Calculated properties

hexagonal CuMoN2 [P6_3/mmc, #194]
functional: DFT (PBEsol)
remark: doubtful
total magnetic moment per atom: 0.15 Bohr magnetons per atom

HfSe8Sn2Zr, sheet, -2.4% uniaxial strain along a shortest lattice vector
functional: DFT (PBEsol)
lattice parameter a: 7.297 Å
unit cell dimension b: 13.44 Å
average nearest-neighbour interatomic distance: 2.671 Å
z_max − z_min of the atomic positions: 3.208 Å
minimum first-shell distance around Hf: 2.649 Å
d_max from Hf to its first coordination shell: 2.684 Å

θ-Ni2Si [P63/mmc], at 10 GPa
functional: MACE-MPA-0 (machine-learned potential)
volume per atom: 10.5 Å³ per atom
measured: Ni2Si (P63/mmc) at ambient pressure: volume = 10.51 Å³/atom (diffraction)

Fe6PtNi [P4/mmm], -1.5% uniaxial strain along [100]
functional: DFT (PBEsol)
total magnetic moment per atom: 2.10 Bohr magnetons per atom

MoS2 (molybdenum(IV) sulfide), sheet
functional: HSE06@PBE
calculated direct band gap: 2.179 eV

rhombohedral O6Pb2SnZr [R3m, #160]
functional: CHGNet 0.3.0+D3(BJ) (machine-learned potential)
volume per atom: 14.4 Å³ per atom

zinc-blende gallium(III) nitride
functional: PBE+SOC
calculated direct band gap: 1.800 eV
measured: band gap = 3.28 eV (zinc blende, direct)

tetragonal CHf5N4 [I4/m, #87]
functional: DFT (LDA)
calculated bandgap energy: 0.00 eV

MgGaInO4 [Imma]
functional: DFT (PBEsol)
reciprocal of the direction-averaged inverse hole effective mass: 1.349 mₑ

trigonal Hf2S4Se2Zr [P3m1, #156], +1% biaxial strain in the (0001) plane, other dimensions held
functional: PBE+D3(BJ)
calculated bandgap energy: 0.57 eV

tetragonal BaIrO4Sr [I4mm, #107]
functional: DFT (PBE)
remark: doubtful
maximum local spin moment: 0.144 Bohr magnetons

trigonal Cd3STe5Zn3 [P3m1, #156]
functional: PET-OMat-S+D3(BJ) (machine-learned potential)
shear modulus (VRH average): 16.66 GPa
VRH-averaged elastic modulus E: 44.58 GPa
stiffness matrix element C11: 67.62 GPa
stiffness matrix element C12: 37.37 GPa
stiffness matrix element C13: 29.08 GPa
stiffness matrix element C33: 86.55 GPa

monoclinic GaN4ScY2 [P2/m, #10]
functional: DFT (PBEsol)
volume per atom: 12.4 Å³ per atom

cubic AlCMn3 [Pm-3m, #221], at 2.5 GPa
functional: DFT (PBE)
volume per atom: 10.9 Å³ per atom

trigonal B2NP [P3m1, #156], at 1.5 GPa
functional: r²SCAN+D3(BJ)
lattice parameter a: 2.699 Å
unit cell dimension c: 18.46 Å
ρ_calc: 2.847 g/cm³
average nearest-neighbour interatomic distance: 1.680 Å
minimum first-shell distance around P: 1.799 Å
d_max from P to its first coordination shell: 1.916 Å

LiIrGa2 [Fm-3m]
functional: DFT (PBE)
electronic DOS in a window of about ±0.2 eV centered on the Fermi energy: 0.382 states/eV per atom
mean magnitude of the group velocity on the Fermi surface: 8.228 10⁵ m/s